Computed values

Compound, Space group, System, Theory, Remark, Result, experiment
α-V2O5, Pmmn, +4.5% shear strain between [001] and [010], LDA, -, m_e* 2.56 m₀, -
Sr2TiSnO6, Fm-3m, -, r2SCAN, -, ΔE_f -2.96 eV/atom, -
HgK2SiSe4, "I-42m, no. 121", -, LDA, doubtful, m_e* 0.45 m₀, -
NbCs2O3F, "I4mm, no. 107", -, SevenNet-0 (machine-learned potential), -, ΔE_f -2.46 eV/atom, -
C12O12Ru4S4, "I-43m, no. 217", at 4.5 GPa, DD-r2SCANH, -, theoretical minimum vertical band gap 4.555 eV, -
Ga2BeTe4, "I-4, no. 82", -1% biaxial strain in the (001) plane, HSE06, -, a-axis lattice constant 5.781 angstrom; cell length c 11.87 angstrom; density 5.517 g/cm³; ⟨d_NN⟩ 2.507 angstrom; minimum first-shell coordination distance d_min of Ga 2.632 angstrom; longest Ga bond length in the first coordination shell 2.635 angstrom, -
CdAg2GeSe3Te, "Cm, no. 8", -, r2SCAN, -, volume 27.8 A^3/atom, -
InCuAuZr, "F-43m, no. 216", on the lattice of ZrRhCuIn, HSE06, -, average DOS within approximately ±0.2 eV of the Fermi level 0.290 states/eV per atom; average electron speed at the Fermi level 7.998 10⁵ m/s, -
AlNi4U, "F-43m, no. 216", +2% biaxial strain in the (001) plane, r2SCAN, -, volume 13.4 A^3/atom, -
GaPdRhMn, "F-43m, no. 216", -, LDA (VWN), -, average DOS within approximately ±0.2 eV of the Fermi level 0.591 states/eV per atom; average electron speed at the Fermi level 4.064 10⁵ m/s; spin polarization around the Fermi energy -29.60 %; max. atomic spin moment m_s 3.676 μ_B, -
2H-WTe2, -, at 1 GPa, DD-RSH-CAM, -, theoretical bandgap 1.12 eV, "WTe2 (1T' monolayer, Pmn21): band gap = 0.06 eV (monolayer, film, doped, ARPES)"
AgBiSiSe4, C2, I-4 order, TASK, "doubtful: the cells may differ in a second way, such as a distortion that only some of them made, so their differences needn't come from the stated change", theoretical bandgap 1.31 eV, -